Compound, Symmetry, System, Method, Remark, Result, expt.
ScCoPtGa, F-43m, "(110) face, 6.5 Å thick", DFT-PBEsol, -, surface energy σ 1.59 J m-2, -
ordered Hf0.6Ti0.4SSe, Cm, "atomically thin sheet, number of layers: 2", optB88-vdW, -, computed band gap 0.18 eV, -
SnS, P2_12_12_1, "(010) face, 8.9 Å thick", DFT (r2SCAN), -, surface energy σ 0.28 J m-2, -
La2YIn3Se6, C2/m, -, DFT-PBEsol, -, V/N 29.2 Å3/atom, -
Fr2AsCl5, I4mm, "neutral Cl-site vacancy (V_Cl) (site 1 of 2), 32-site supercell", DFT (r2SCAN), -, total magnetization of the cell 1 μB; highest spin magnetic moment among all atomic sites 0.481 μB, -
Mg5Zn3O8, P2/m, "neutral O vacancy (site 2 of 4), 32-atom cell, from the pure elements", vdW-DF2, doubtful: it includes the strain energy of another functional's geometry, ΔEf 5.74 eV, -
Zr5TaZn4, P4/mmm, "(110) face, 7.1 Å thick", r2SCAN+D3(BJ), -, surface energy σ 2.13 J m-2, -
PuSi, Pnma, "(001) face, 5.6 Å thick", DFT-PBEsol, doubtful: the result may have an error that comes from the set-up or the analysis, highest spin magnetic moment among all atomic sites 5.090 μB, -
RuZnSn4, I4/mcm, "Cu incorporated on the Ru sublattice (Cu_Ru), site fraction 1/4", BEEF-vdW, doubtful, DOS within ~0.4 eV of EF 0.420 states/eV per atom, -
Cs2AgCl3, Pnma, "neutral Cl vacancy (site 1 of 3), 48-atom cell", BEEF-vdW, -, total magnetization of the cell 1.007 μB; highest spin magnetic moment among all atomic sites 0.226 μB, -
CaBi2O4, C2/m, -, DFT (r2SCAN), -, E_form -1.85 eV per atom, -
Hf6CuAs2, P-62m, -, v2-sregTM, -, computed band gap 0.00 eV, -
ordered In0.4Ga0.6P0.4As0.6, Cm, "Zn incorporated on the In sublattice (Zn_In) (next to 3 As and 1 P), site fraction 1/6", MACE-MPA-0 (machine-learned potential), -, substitutional energy -0.16 eV, -
rock-salt LaAs, -, -, MACE-MPA-0 (machine-learned potential), -, V/N 29.8 Å3/atom, volume = 28.72 Å³/atom (diffraction)
CoAg3Cu2, P3m1, "(11-20) face, 5.4 Å thick", DFT (r2SCAN), -, surface energy σ 1.19 J m-2, -
TaVPt2, C2/m, -, HSEsol, -, DOS within ~0.4 eV of EF 0.569 states/eV per atom; excess enthalpy over a mechanical mixture of Pmma VPt and Pmma TaPt -28.23 meV/atom, -